We ran OFR2 on BaCO$_{3}$ (barium carbonate) (space group R3m) (biaxially strained by +1% in the (0001) plane) and found that its volume is 14 Å3/atom. When unstrained BaCO3 (Pnma) is measured, the volume is 15.19 Å³/atom (diffraction).
We ran optPBE-vdW on ordered Ge$_{0.375}$Si$_{0.625}$ (space group R3m) (-0.8% axial strain in the [0001] direction) and found that its volume is 22 Å3/atom.